{"formula": "AlGaSb2 (aluminum gallium antimonide)", "sg": "P3m1", "case": "3/3 SL", "xc": "LDA", "theoretical band gap [eV]": 0.49}
{"formula": "Al2InP2Sb", "sg": "I-4m2", "xc": "r²SCAN", "a-axis length [Å]": 4.130, "unit-cell parameter c [Å]": 17.58, "density ρ [g/cm^3]": 3.905, "mean nearest-neighbor separation [Å]": 2.477, "shortest In–neighbor distance in the first coordination shell [Å]": 2.561, "maximum first-shell bond length around indium [Å]": 2.561}
{"formula": "InGaSe3 (indium gallium selenide)", "sg": "Cmc21", "xc": "r2SCAN+D3(BJ)", "a-axis length [Å]": 3.929, "cell length b [Å]": 20.23, "unit-cell parameter c [Å]": 6.446, "density ρ [g/cm^3]": 5.464, "mean nearest-neighbor separation [Å]": 2.458, "mean shortest distance from Se to any other atom [Å]": 2.418}
{"formula": "LiVS3 (lithium vanadium sulfide)", "sg": "Cm", "xc": "optB88-vdW", "bulk modulus [GPa]": 26}
{"formula": "CuAu-ordered GaAlN2", "sg": "P-4m2", "case": "at 12 GPa", "xc": "HSE", "theoretical band gap [eV]": 4.56}
{"formula": "YRuAl2", "sg": "Cmcm", "case": "on the lattice of YCoAl2", "xc": "GGA-PBEsol", "lowest zone-center optical phonon frequency (negative if imaginary) [cm⁻¹]": 79.73}
{"formula": "ScInSe2 (scandium indium selenide)", "sg": "P63/mmc", "case": "biaxial ε∥ = -2%, (0001) plane", "xc": "evGW@r2SCAN", "theoretical Eg (direct) [eV]": 2.539}
{"formula": "B3N2P", "sg": "I-4m2", "case": "biaxial ε∥ = +1.5%, (110) plane", "xc": "DD-r2SCANH", "theoretical Eg (direct) [eV]": 2.787}
{"formula": "CdI2-type hafnium diselenide", "case": "under uniaxial strain of +2% in the [0001] direction", "xc": "sX-LDA", "theoretical Eg (direct) [eV]": 1.779, "experiment": "unstrained HfSe2 (1T, P-3m1): smallest direct gap 2.02 eV (reflectivity)"}
{"formula": "HgPSb", "sg": "Cm", "case": "under uniaxial strain of -1.6% in the [010] direction", "xc": "HSE12s", "DOS within ~0.2 eV of EF [states/eV per atom]": 0.038}
{"formula": "ZrNbGe (zirconium niobium germanide)", "sg": "P4/nmm", "xc": "PBEsol+DMFT", "largest local d moment surviving at long times in the paramagnet [μ_B]": 0.066, "largest instantaneous d-shell magnetic moment [μ_B]": 1.714, "quasiparticle mass enhancement": 1.055}
{"formula": "intermetallic ScPtGa", "sg": "P63/mmc", "xc": "GGA-PBEsol", "DOS within ~0.2 eV of EF [states/eV per atom]": 0.405, "Hill-averaged shear modulus GH [GPa]": 54.94, "E_VRH [GPa]": 145.4, "c11 [GPa]": 278.6, "c12 [GPa]": 146.9, "c13 [GPa]": 79.67}
{"formula": "AsKLi2S4", "sg": "I-42m", "xc": "r²SCAN", "a-axis length [Å]": 6.593, "unit-cell parameter c [Å]": 8.253, "density ρ [g/cm^3]": 2.372, "mean nearest-neighbor separation [Å]": 2.384}
{"formula": "AsBiSb2Sc4", "sg": "P2/m", "xc": "HSE", "theoretical band gap [eV]": 0.00}
{"formula": "La2BiO2", "sg": "I4/mmm", "xc": "MS-PBEl", "atomic volume [Å³ per atom]": 23.7}
{"formula": "Sr2Ag2AsPO8", "sg": "Amm2", "case": "-2% uniaxial strain along [010]", "xc": "r²SCAN", "remark": "without LO-TO splitting", "highest Γ-point phonon frequency [cm⁻¹]": 1025}
{"formula": "kagome iron germanide", "case": "biaxial ε∥ = +1.5%, (10-10) plane", "xc": "LAK", "DOS within ~0.2 eV of EF [states/eV per atom]": 0.468, "spin polarisation in the vicinity of the Fermi level [%]": -6.17, "max. atomic spin moment ms [μ_B]": 2.634, "experiment": "unstrained FeGe (hexagonal, P6/mmm): ordered moment 1.67 μB (for Fe, 4.2 K)"}
{"formula": "intermetallic Ta3W", "sg": "Immm", "xc": "r²SCAN", "atomic volume [Å³ per atom]": 17.4}
{"formula": "LiRuCl6", "sg": "R-3", "xc": "r²SCAN", "remark": "not the ground state", "theoretical band gap [eV]": 0.60}
{"formula": "intermetallic CaMgLaAg", "sg": "F-43m", "xc": "N12-SX", "DOS within ~0.2 eV of EF [states/eV per atom]": 0.657, "⟨vF⟩ [10⁵ m/s]": 4.257}
{"formula": "YTi2N3", "sg": "P-3m1", "xc": "HSE", "lowest zone-center optical phonon frequency (negative if imaginary) [cm⁻¹]": 157.4}
{"formula": "AlGe3Sr2", "sg": "P-6m2", "xc": "LDA", "remark": "doubtful", "DOS within ~0.2 eV of EF [states/eV per atom]": 0.413}
{"formula": "Sn2Zn3O5 (tin zinc oxide)", "sg": "R3m", "xc": "r²SCAN", "theoretical band gap [eV]": 0.00}
{"formula": "intermetallic Zr4Mo", "sg": "C2/m", "xc": "HSE", "theoretical band gap [eV]": 0.00}